Compound	Symmetry	Case	expt.	Theory	Remark	Result
TiSi₃C₄	P3m1	-	-	PBEsol	without LO-TO splitting	ω_max(Γ) 853 cm⁻¹
BaAlF₆	Fm3̄m	-	-	WC	without LO-TO splitting	ω_max(Γ) 579 cm⁻¹
BiTeF	P3m1	+1.6% uniaxial strain along [11-20]	-	r2SCAN0	-	calculated min. direct gap 2.414 eV
cubic pyrochlore Cd₂Nb₂O₇	-	-	volume 12.67 Å³/atom (diffraction)	r2SCAN	-	average volume per atom 12.7 Å3/atom
AgInSn	R3̄m	-	-	PBEsol	-	isotropically averaged Drude plasma energy 7.088 eV; ab-plane unscreened plasma frequency 6.853 eV; c-axis Drude plasma frequency 7.537 eV; direction-averaged ρλ 10.97 10⁻¹⁶ Ω m²; ρ_0λ within the basal plane 11.33 10⁻¹⁶ Ω m²; ρλ along the c-axis 10.30 10⁻¹⁶ Ω m²
Nb2SiSb3	P-4m2	-	-	PBEsol	-	lowest zone-center optical phonon frequency (negative if imaginary) 90.32 cm⁻¹; phonon resistivity ρ_ph perpendicular to c at room temperature 47.59 μΩ·cm; ρ_c (phonon-limited, 300 K) 67.08 μΩ·cm; electron-phonon interaction constant lambda 0.343; electronic mean free path ℓ at room temperature 5.460 nm
Pt₂CuLi	Fm3̄m	-	-	PBEsol	-	E_form -0.26 eV/atom
Cd₂ZnSTe₂	I4̄m2	-	-	PBEsol	-	calculated bandgap energy 0.59 eV
MgCd₂HgTe₄	P4̄2m	1 GPa	-	HSE06	-	calculated bandgap energy 1.50 eV
MgSnP₂	I4̄2d	-	-	PBEsol	without LO-TO splitting	ω_max(Γ) 360 cm⁻¹
Sc₂RuIr	P4/mmm	-	-	r2SCAN	-	calculated bandgap energy 0.00 eV
NbVB₈	C2/m	-	-	PET-MAD-S 1.6 (machine-learned potential)	-	bulk modulus B_0 255 GPa
LaCo₂Ga₅	Immm	-	-	r2SCAN+rVV10	-	E_form -0.43 eV/atom
HfTaSi₂CGe₃	Cm	-	-	MACE-MPA-0 (machine-learned potential)	-	average volume per atom 18.1 Å3/atom
Na₂LiTaS₄	P4̄2m	-	-	PBEsol	-	electron effective mass m* 1.73 m_0
AlIn₃P₃Sb	Pm	+2.4% uniaxial deformation along [100]	-	PET-MAD-S 1.6 (machine-learned potential)	-	average volume per atom 26.5 Å3/atom
SrZn₃Al₄	P4/mmm	-	-	PET-MAD-S 1.6 (machine-learned potential)	-	polycrystalline shear modulus in the Voigt-Reuss-Hill approximation 43.48 GPa; Hill-averaged Young's modulus 107.0 GPa; stiffness matrix element C11 117.7 GPa; stiffness matrix element C12 27.40 GPa; stiffness matrix element C13 47.57 GPa; stiffness matrix element C33 118.4 GPa
SrCaRh₄Sn₄	Cmmm	+3% uniaxial deformation along [001]	-	PBEsol	without LO-TO splitting	ω_max(Γ) 229 cm⁻¹
ZrAgIn₂	P4/mmm	-	-	MACE-MPA-0 (machine-learned potential)	-	polycrystalline shear modulus in the Voigt-Reuss-Hill approximation 46.23 GPa; Hill-averaged Young's modulus 117.9 GPa; stiffness matrix element C11 125.8 GPa; stiffness matrix element C12 56.46 GPa; stiffness matrix element C13 71.67 GPa; stiffness matrix element C33 141.0 GPa
Au3Cu	I4/mmm	-	Au3Cu (ordered L1_2, Pm-3m): band gap 0 eV (metallic, no gap)	HSE06	-	calculated bandgap energy 0.00 eV
SrMn₂Sb₂	P3̄m1	-	-	HSE12s	not the ground state; doubtful: it relaxed to a cell whose proportions differ from the given one's by over 8%	calculated bandgap energy 0.25 eV
In2SeBr2Cl2	Fmmm	-	-	LDA	-	electron effective mass m* 0.52 m_0
Cu2HgO4	I41/amd	-	-	r2SCAN	-	average volume per atom 12.5 Å3/atom
A15 Ta₃Au	-	+1% uniaxial deformation along [001]	-	EAM (force field)	-	lowest zone-center optical phonon frequency (negative if imaginary) 64.45 cm⁻¹
NaGaIn2F6	R-3m	-	-	PET-MAD-S 1.6 (machine-learned potential)	without LO-TO splitting	ω_max(Γ) 518 cm⁻¹
KRbH₂F₄	I422	-	-	HSE06	without LO-TO splitting	ω_max(Γ) 1381 cm⁻¹
CdZn3Se3Te	P3m1	+0.75% uniaxial strain along [11-20]	-	HSE06	-	calculated bandgap energy 0.70 eV
Cd2Zn3S4Se	R3m	-	-	r2SCAN	-	hole eff. mass (directional harmonic avg.) 0.417 m_0
Ca2PbWO6	C2/m	-	-	r2SCAN	doubtful: the cell and its end members may not have kept one structure	ΔH_mix relative to Ca₃WO₆ (C2/m) and Pb₃WO₆ (C2/m) 62.91 meV atom⁻¹
Cu2SiS3	Cmc21	-	-	PBEsol	-	E_form -0.50 eV/atom
RbLiS	P6̄m2	constrained to the RbLiSe lattice	-	AM05	-	calculated bandgap energy 2.14 eV
CoNiAl₅	Cm	-	-	EAM (force field)	-	average volume per atom 15.0 Å3/atom